First-principles data

r²SCAN run on Fe1 Mo1 Y1 (space group R-3m) finished: mean Bader basin volume (Y) = 15.4 Å³, mean Bader basin volume (Mo) = 21.7 Å³, mean Bader basin volume (Fe) = 17.9 Å³
r²SCAN run on Ag1 Au2 Sc2 Zn3 (space group P-4m2) finished: unscreened plasma energy of free electrons = 4.95 eV, least unscreened plasma energy over polarisations = 4.80 eV, lowest plasmon = 12.53 eV, plasmonic quality −ε1/ε2 at 633 nm = 0.88, sunlight absorbed by an opaque piece = 37 %, daylight through a 10 nm film = 42 %
HSE run on Dy1 Nd2 S6 Tl3 (space group C2/m) (remark: 4f levels left out) finished: theoretical least direct gap = 2.67 eV, theoretical band gap with spin-orbit coupling = 2.17 eV, theoretical least direct gap with spin-orbit coupling = 2.50 eV
r²SCAN run on Pd1 Sr1 Zn2 (space group R3m) finished: theoretical band gap = 0.0 eV
r2SCAN+rVV10 run on Fe2 Rb1 Te3 (space group Cmcm) finished: mean Bader basin volume (Rb) = 30.0 Å³, mean Bader basin volume (Fe) = 14.3 Å³, mean Bader basin volume (Te) = 43.3 Å³
r²SCAN run on Al1 B2 Li3 O6 (space group P-1) finished: distance to the next valence band = 0.06 eV
r2SCAN shifted to the HSE06 gap run on PbFCl-type calcium chloride fluoride finished: refractive index at 589 nm (across c) = 1.73, refractive index at 589 nm (along c) = 1.70 [expt.: refractive index 1.668 (at 589 nm, in the basal plane), refractive index 1.635 (rorisite, at 589 nm, along c)]
r²SCAN run on In1 La2 Zn2 (space group P4/mbm) finished: elastic constant (C11) = 79.9 GPa, elastic constant (C12) = 28.5 GPa, elastic constant (C13) = 41.2 GPa, elastic constant (C33) = 98.4 GPa, elastic constant (C44) = 34.9 GPa, elastic constant (C66) = 14.8 GPa
r²SCAN run on Co1 La2 Ru1 Si2 (space group P-4m2) finished: plasma frequency = 2.47 eV, rms Fermi velocity = 3.68 ×10⁵ m/s, resistivity times mean free path = 31.8 ×10⁻¹⁶ Ω m², lowest plasma frequency = 2.42 eV, highest plasma frequency = 2.56 eV, resistivity times mean free path along best axis = 31.5 ×10⁻¹⁶ Ω m²
r²SCAN run on MnAu6In (space group P4/mmm) finished: energy of formation = -0.2 eV per atom
r²SCAN run on Co1 P1 Zr2 (space group Amm2) finished: volume = 17 Å³ per atom
r²SCAN run on Sc2RhAl (space group P4/mmm) finished: interband ε2 (0.5 eV) = 16, interband ε2 (0.75 eV) = 13, interband ε2 (1 eV) = 18, interband ε2 (1.25 eV) = 23, interband ε2 (1.5 eV) = 25, interband ε2 (2 eV) = 20